Computed values

1. Ga4N3F3 [Cm]: PBEsol (remark: doubtful) directionally averaged hole effective mass (harmonic mean) 4.358 m₀
2. Nb2RuIrO8 [Imm2], (001)-plane biaxial strain: +1.5%, cell clamped out of plane: PBEsol+DMFT largest local d moment surviving at long times in the paramagnet 0.821 Bohr magnetons, largest instantaneous d-shell magnetic moment 1.430 Bohr magnetons
3. C8H6N2O2Te4 [P-1], (010) plane strained biaxially by -3%: HSE06+D3(BJ) DOS within ~0.4 eV of EF 0.066 states/eV per atom
4. C7H5NS5 [P-1], -1.5% uniaxial strain along [100]: r²SCAN+D3(BJ) calculated band gap Eg 1.11 eV
5. HfPtS4 [P1]: r²SCAN+D3(BJ) (remark: doubtful) directionally averaged hole effective mass (harmonic mean) 1.121 m₀
6. KBa2O6Br [R-3]: PBEsol Debye temperature from elastic constants 280.9 K
7. ordered Sr0.8Ca0.2O [I4/m]: HSE06 calculated band gap Eg 4.84 eV
8. Na2CN2 [C2/m]: r²SCAN atomic volume 12.7 Å³/atom
9. BaAu2 [Cmmm]: HSE06 atomic volume 28.8 Å³/atom; vs observed: BaAu2 (P6/mmm): volume = 27.44 Å³/atom (diffraction)
10. MnFe3Co3Pt [P4mm]: PBEsol (remark: not the ground state) net magnetic moment μ 1.92 μB/atom
11. C14H18Au2Cl4N2 [C2/m]: PBEsol+D3(BJ) (remark: doubtful: it includes the strain energy of another functional's geometry) formation energy -0.14 eV per atom
12. HgCu5 [P-62m]: HISS (remark: without LO-TO splitting) highest Γ-point phonon frequency 204 cm^-1
13. CeRu2As2 [I4/mmm]: PET-OMat-S (machine-learned potential) atomic volume 18.3 Å³/atom
14. HfZr2N2 [Immm]: PET-OMAD-S (machine-learned potential) (remark: without LO-TO splitting) highest Γ-point phonon frequency 550 cm^-1
15. CaNiO2 [P4/mmm], 4 GPa: r²SCAN length of lattice vector a 3.738 Å, c 3.158 Å, mass density 4.921 g cm⁻³, average distance from each atom to its closest neighbor 2.013 Å, minimum first-shell coordination distance d_min of Ca 2.447 Å, longest Ca bond length in the first coordination shell 2.447 Å
16. KAlSiO4 [I-4], -0.5% biaxial strain in the (001) plane: HSE06 strong-absorption onset (α = 10 μm⁻¹) 8.456 eV, power reflection coefficient at 589 nm 3.666 %, refractive index n (λ = 589 nm) 1.474, k at 589 nm 0.000, refractive index n (λ = 193 nm) 1.581, k at 193 nm 0.000; vs observed: unstrained KAlSiO4 (kaliophilite): refractive index = 1.532 (at 589 nm, single tabulated index)